Al3In2P3Sb2 [Imm2]
functional: r2SCAN+rVV10
remark: doubtful: it includes the strain energy of another functional's geometry
ΔH_mix relative to In₅P₃Sb₂ (Imm2) and Al₅P₃Sb₂ (Imm2): 5.733 meV/atom

LaPt3Cu2 [P6/mmm], neutral La-on-Cu antisite, 36-atom cell, from the pure elements
functional: HSE
remark: doubtful: it includes the strain energy of another functional's geometry
E_f: 0.7 eV

Hf₁₂Al₃Sn [P4/mmm, tetragonal]
functional: r2SCAN-L
density of states within about 0.4 eV of the Fermi energy: 0.866 states/eV per atom

MoReS₃Te [Pmn2₁, orthorhombic]
functional: r2SCAN+D3(BJ)-ATM
ΔHf: -0.6 eV/atom

Ca₂Zn₃Ga₄Sn [P-4m2, tetragonal]
functional: HSE12s
density of states within about 0.4 eV of the Fermi energy: 0.203 states/eV per atom

A15 Ta₃Au, substitutional copper on the tantalum site, sublattice concentration 1/24
functional: r2SCAN+rVV10
substitution energy: 0.5 eV

Sc₂ZrN₃ [P-3m1, trigonal], substitutional lead on the zirconium site, sublattice concentration 1/4
functional: N12-SX
density of states within about 0.4 eV of the Fermi energy: 0.123 states/eV per atom

Hf2CoGe2 [Cmmm], Ir substituting for Co, 1 in 6
functional: PET-OMat-S (machine-learned potential)
substitution energy: -0.8 eV

MoOICl₃ [P1, triclinic]
functional: vdW-DF3-opt2
average volume per atom: 25 Å^3/atom

MgRuIn₂ [Cmcm, orthorhombic], (010) face, film thickness 10.5 Å
functional: HSE
remark: doubtful: it includes the strain energy of another functional's geometry
surface energy per unit area: 0.7 J m⁻²

Ti₂VSi₂ [P4/mbm, tetragonal], (100) face, film thickness 9.6 Å
functional: DFT-LDA
density of states within about 0.2 eV of the Fermi energy: 1.065 states/eV per atom
spin polarisation near the Fermi level: -0.57 %
maximum spin magnetic moment on a single atom: 0.245 μB

MgAu₆Ge [P4/mmm, tetragonal], substitutional tin on the germanium site, sublattice concentration 1/4
functional: GGA-PBEsol
density of states within about 0.4 eV of the Fermi energy: 0.361 states/eV per atom

Sn₃Si₂GeN₈ [Cm, monoclinic]
functional: r²SCAN
longitudinal wave velocity of the polycrystalline aggregate: 7.745 km s⁻¹
aggregate shear-wave velocity VS: 4.328 km s⁻¹
elastic-constant Debye temperature TD: 645.3 K

Y₅SiSe₅ [P-1, triclinic], neutral selenium interstitial, 33 atoms per supercell
functional: DFT-LDA
density of states within about 0.4 eV of the Fermi energy: 0.256 states/eV per atom

SrLaAg₂Ge₂ [P-3m1, trigonal], (11-20) face, film thickness 9.1 Å
functional: r²SCAN
E_vac − EF: 3.6 eV

Fe₃CoPtNi₅ [Pm, monoclinic]
functional: r²SCAN
total magnetic moment per atom: 1.4 Bohr magnetons per atom

BiSbTe3 [Pmn21]
functional: PET-MAD-S 1.6+D3(BJ) (machine-learned potential)
remark: without LO-TO splitting
ω_max(Γ): 171 cm⁻¹
expt.: BiSbTe3 (alloy, R-3m): highest zone-centre phonon 155.5 cm⁻¹ (Raman)

In3N2P [Imm2], (100) surface, 7.4 Å film
functional: GGA-PBEsol
surface energy per unit area: 0.9 J m⁻²

Rh₃Sn [P6₃/mmc, hexagonal], (10-10) face, film thickness 4.8 Å
functional: DFT-LDA
calculated Eg: 0.0 eV

Zr₄S₇Se [Cm, monoclinic]
functional: HSE06+D3
lattice constant a: 12.14 Å
lattice parameter b: 7.348 Å
length of lattice vector c: 8.802 Å
ρ_calc: 3.910 g cm⁻³
average nearest-neighbor distance: 2.562 Å
conventional unit cell angle β: 133.7 °

CaRhCoP₂ [I-4m2, tetragonal], (100) face, film thickness 7.8 Å
functional: GGA-PBEsol
density of states within about 0.2 eV of the Fermi energy: 0.477 states/eV per atom
maximum spin magnetic moment on a single atom: 0.000 μB

RbLi₂YCl₆ [R-3, rhombohedral]
functional: GGA-PBEsol
G_VRH: 8.05 GPa
polycrystalline Young's modulus (Hill): 20.64 GPa
elastic stiffness constant C11: 33.90 GPa
elastic stiffness constant C12: 11.03 GPa
elastic stiffness constant C13: 7.59 GPa

Pt2SSe2Te [P21], sheet, 3 layers
functional: rev-vdW-DF2
remark: doubtful
E_vac − E_CBM: 5.1 eV

FeIr₂ [C2/m, monoclinic]
functional: HSE
remark: not the ground state
density of states within about 0.2 eV of the Fermi energy: 0.599 states/eV per atom
spin polarisation near the Fermi level: 1.84 %
maximum spin magnetic moment on a single atom: 3.483 μB